Computed values

With PBEsol, we obtain for fcc Cu a density of electronic states g(E) within roughly 0.2 eV on either side of the Fermi level of 0.299 states/eV per atom and an average Fermi velocity of 10.92 10⁵ m/s.
Calculations on B2 CoHf [Pm-3m] with PBEsol yield a volume per atom of 15 Å³/atom. When CoHf (Pm-3m) is measured, the volume is 15.84 Å³/atom (diffraction).
With HSE06@PBE, we obtain for ordered Mg0.5Zn0.5O [R-3m] a computed bandgap energy of 4.2 eV. As measured, Mg0.5Zn0.5O (alloy) has a band gap of 4.5 eV (film, metastable solid solution).
With LDA, we obtain for La2O6TiV [Fm-3m] (remark: without LO-TO splitting) a highest Γ-point phonon frequency of 755 cm⁻¹.
Calculations on ordered WS0.25Se1.75 [P3m1] ((0001) plane strained biaxially by -1.2%) with GFN1-xTB (tight binding) yield a volume per atom of 18 Å³/atom.
Calculations on OsSi [P63/mmc] (NiAs-type starting geometry) with PET-OMAD-S (machine-learned potential) yield an E − E(P213) of 355.5 meV/atom.
Calculations on ordered Hf0.5Zr0.5Se2 [I-4m2] (pressurized to 4.5 GPa) with PBEsol yield a volume per atom of 23 Å³/atom.
Calculations on Co2RhRu [P3m1] ((0001) plane strained biaxially by -1.5%) with PBEsol yield a magnetic moment per atom of 0.7 μB/atom.
With r2SCAN+rVV10, we obtain for t-Te a volume per atom of 34 Å³/atom. In the lab, it shows a volume of 34.00 Å³/atom (diffraction).
With PET-OMat-S (machine-learned potential), we obtain for CdZnS2 [P3m1] (on the lattice of CdZnSe2) a B0 of 29 GPa.
With r2SCAN+rVV10, we obtain for a freestanding sheet of MoS2Se6W3 (under an in-plane biaxial strain of +1%) an electron effective mass of 0.36 mₑ.
With rev-vdW-DF2, we obtain for Zr2AlC MAX phase [P63/mmc] a computed bandgap energy of 0.0 eV.
Calculations on LiNaNb2O6 [R3] (-2.4% uniaxial deformation along [0001]) with PBEsol yield an electron effective mass of 1.23 mₑ.
With PBEsol, we obtain for Al2GaInN4 [I-4] (pressurized to 2.5 GPa) a volume change of -1.341 %.
Calculations on BiS3Sb [Cm] with PBE+D3 yield a computed bandgap energy of 0.5 eV.
Calculations on MgO [P63/mmc] with LDA yield a computed direct band gap of 2.443 eV. Experimentally, MgO (Fm-3m) has a band gap of 7.8 eV (direct).
Calculations on zinc-blende CdO ((001) plane strained biaxially by +0.75%) with PBEsol yield a crystal density of 6.524 g/cc, a mean nearest-neighbour distance of 2.198 Å, a distance from oxygen to the closest atom in its first coordination shell of 2.198 Å, a longest center-to-vertex distance in the O coordination polyhedron of 2.198 Å and a (001) out-of-plane strain of -1.362 %. Experimentally, unstrained CdO (rock-salt, Fm-3m) has a density of 8.2 g/cm³.
With r2SCAN, we obtain for cubic Cs3Sb [Fm-3m] (-3% uniaxial deformation along [110]) a volume per atom of 49 Å³/atom.
Calculations on CGe2Si2Sn [I-4m2] ((001) plane strained biaxially by -0.8%) with r2SCAN (remark: doubtful) yield a density of electronic states g(E) within roughly 0.2 eV on either side of the Fermi level of 0.225 states/eV per atom and a strain energy Es of 1.228 meV/atom.
With PBE+D3(BJ), we obtain for MoNbSe3Te [P3m1] ((0001) plane strained biaxially by +0.8%) a computed bandgap energy of 0.0 eV.
With GFN1-xTB (tight binding), we obtain for Si7Ge4Sn3 [Cm] (+2.4% biaxial strain in the (010) plane) a strain energy Es of 11.62 meV/atom and an average in-plane normal stress (+ tensile, − compressive) of 3.111 GPa.
Calculations on Co3Cu3Pt2 [P4mm] with LDA yield a magnetic moment per atom of 0.7 μB/atom.
With SevenNet-0+D3(BJ) (machine-learned potential), we obtain for ordered Sn0.5Ge0.5O2 [Pmn21] a volume per atom of 11 Å³/atom.
With revPBE+D3(BJ), we obtain for ordered Sn0.25Si0.75O2 [C2] a computed direct band gap of 3.718 eV.
Calculations on N2VZr [P4/mmm] with PBEsol (remark: doubtful) yield a magnetic moment per atom of 0.1 μB/atom.
Calculations on ordered Sn0.25Si0.25Ge0.5 [R3m] (-1.6% uniaxial deformation along [0001]) with PET-MAD-S 1.6 (machine-learned potential) yield a strain energy Es of 2.182 meV/atom and an applied uniaxial stress (σ > 0 for tension) of -1.715 GPa.
With PBE, we obtain for AsGaInSb [Pmm2] ((001) plane strained biaxially by -1.2%) a volume per atom of 29 Å³/atom.
Calculations on SeSiZr [P4/nmm] with MACE-MPA-0+D3(BJ) (machine-learned potential) yield a volume per atom of 18 Å³/atom. Measurements on it find a volume of 18.30 Å³/atom (diffraction).
Calculations on rutile F2Mg [P42/mnm] ((001) plane strained biaxially by -0.5%) with PBEsol (remark: without LO-TO splitting) yield a highest Γ-point phonon frequency of 514 cm⁻¹. When unstrained F2Mg (P42/mnm) is measured, the highest zone-centre phonon is 515 cm⁻¹ (polarized Raman scattering at room temperature).
With optB86b-vdW, we obtain for SrScGa8 [C2/m] (remark: doubtful) a density of electronic states g(E) within roughly 0.2 eV on either side of the Fermi level of 0.405 states/eV per atom.
With PBEsol, we obtain for As2Ga2InP [Imm2] a volume per atom of 23 Å³/atom.
Calculations on Se2Ta [P63/mmc] with r2SCAN+rVV10 yield a computed bandgap energy of 0.0 eV. Experiment gives it a band gap of 0 eV (a metal, no gap).